Calculated properties

Crystal; Symmetry; Case; Method; Remark; Result; observed
tetragonal Cu; I4/mmm; neutral monovacancy, 27-atom supercell at -0.8% (001) epitaxial strain; GGA-PBE; doubtful; density of states within about 0.4 eV of the Fermi level 0.310 states/eV per atom; -
YScInN3; I4mm; neutral N vacancy (next to 4 In, 1 Sc and 1 Y), 30-atom cell, from the pure elements; r²SCAN; doubtful: it includes the strain energy of another functional's geometry; formation energy 2.31 eV; -
tetragonal CoAgAl₂; P4mm; -; GGA-PBEsol; -; volume 14.1 Å³/atom; -
tetragonal LiFeP; P4/nmm; (100) surface, 5.5 Å thick film; r2SCAN+rVV10; doubtful; density of states within about 0.2 eV of the Fermi level 0.707 states/eV per atom; -
rock salt AlAs; -; (001) surface, 10.6 Å thick film; PBE+D3(BJ); -; calculated band gap 0.00 eV; bulk AlAs (F-43m): band gap = 2.16 eV
2H-SiC; -; (101̄0) surface, 5.3 Å layer with hydrogen surface passivation; GGA-PBE; -; calculated band gap 3.42 eV; bulk SiC (2H, P63mc): band gap = 3.2 eV
monoclinic ordered In₀.₇₅Ga₀.₂₅Sb; Cm; (010) surface, 6.9 Å thick film; LDA; -; electron affinity 4.57 eV; -
rhombohedral MoFePt₂Sn₂; R3m; -; GGA-PBE; -; largest spin moment on one atom 3.186 μB; -
monoclinic ordered In₀.₆₂₅Ga₀.₁₂₅Al₀.₂₅N; Cm; Ge at the In position (site 4 of 5), Ge doping level: 20%; r²SCAN; -; "lattice constant a 22.61 Å; lattice constant b 3.367 Å; lattice constant c 5.791 Å; mean distance from the doped site to its 4 nearest neighbours 1.971 Å; change in volume per atom -2.323 %"; -
cubic MgTe; F4̄3m; (110) surface, 20.7 Å thick film; GGA-PBE; -; "mean distance to the nearest neighbour 2.788 Å; distance between the film's outermost nuclei 18.77 Å; shortest distance between two atoms 2.742 Å"; -
wurtzite CdTe; -; (101̄0) surface, 15.8 Å thick film; GGA-PBEsol; -; surface energy 0.24 J/m2; -
alpha-TiCl₃; -; -; rev-vdW-DF2; -; magnetic moment 0.25 μB/atom; -